crystal, symmetry, case, method, remark, bulk modulus [GPa], observed
orthorhombic GeO4Zr, "Pmn2_1, No. 31", -, SevenNet-0+D3(BJ) (machine-learned potential), -, 205, GeO4Zr (I41/a): bulk modulus = 238 GPa
tetragonal PPbSeY, "P4/mmm, No. 123", constrained to the YPbPS lattice, PBE, -, 83, -
cubic In3Lu, "Pm-3m, No. 221", -, PET-OMAD-S (machine-learned potential), -, 63, -
hexagonal Ga2P2Sr, "P6_3/mmc, No. 194", -, PBE, -, 59, -
Li2SeO, P-6m2, -, SevenNet-0 (machine-learned potential), doubtful: it relaxed to a cell whose proportions differ from the given one's by over 8%, 48, -
hexagonal C2YZn3, "P6/mmm, No. 191", -, PET-OMat-S (machine-learned potential), -, 120, -
monoclinic Co5Mg3O8, "Pm, No. 6", -, rigid-ion Morse (force field), not the ground state, 117, -
cubic HgY, "Pm-3m, No. 221", -, PBEsol, -, 74, -
cubic Al4AsP3, "P-43m, No. 215", -, PBE+D3(BJ), -, 83, -
tetragonal BaGa2O6Zr, "P4/mmm, No. 123", -, PET-OMat-S (machine-learned potential), -, 165, -
MgCu2-type Zn2Zr, -, -, PET-OMat-S (machine-learned potential), -, 101, -
trigonal C2SiTa, "P3m1, No. 156", -, PET-OMAD-S (machine-learned potential), -, 205, -
tetragonal Ge2SiSn, "P-4m2, No. 115", -, PBEsol, -, 64, -
Re3SnC, Pm-3m, -, PET-OMat-S (machine-learned potential), -, 276, -
tetragonal CaMgNb2P4, "P4/mmm, No. 123", -, PBE, -, 110, -
In8N7As, Fmm2, -, GFN1-xTB (tight binding), -, 72, -
monoclinic HfO8Zr3, "P2, No. 3", -, MACE-MPA-0 (machine-learned potential), -, 155, -
PbZnSe2, R-3m, -, PET-MAD-S 1.6 (machine-learned potential), -, 62, -
orthorhombic CGeMgS, "Pmm2, No. 25", -, PBEsol, -, 94, -
trigonal Al2AsInSb2, "P3m1, No. 156", -, PBE, -, 48, -
TiNb3WC5, R3m, -, PET-MAD-S 1.6 (machine-learned potential), -, 264, -
Cd6SSe2Te3, C2/m, -, PET-OMat-S (machine-learned potential), -, 52, -
cubic BaSnO3, Pm-3m, started as P4mm, MACE-MPA-0+D3(BJ) (machine-learned potential), -, 140, "bulk modulus = 178 GPa (cubic perovskite, powder, high-pressure x-ray diffraction)"
RuFe3C4, R3, -, PET-OMat-S (machine-learned potential), -, 202, -